Cs4Ni3F10 (Cmce): theory against experiment

Volume
- experiment: 18.05 Å³/atom (293 K, diffraction)
- calculated, r2SCAN+U: 17.94 Å³/atom

Néel temperature
- experiment: 15 K
- calculated, r2SCAN+U: 16 K